DFT results

HSE06 predicts that a free-standing 2D crystal of Mg1 O2 Sn1 (#25) (N = 2 layers) has a calculated minimum direct band gap of 2.251 eV. HSEsol predicts that AgInS2 (Pna21) has a calculated minimum direct band gap of 1.558 eV. In experiments on it, the band gap is 2.01 eV (10 K, photoluminescence).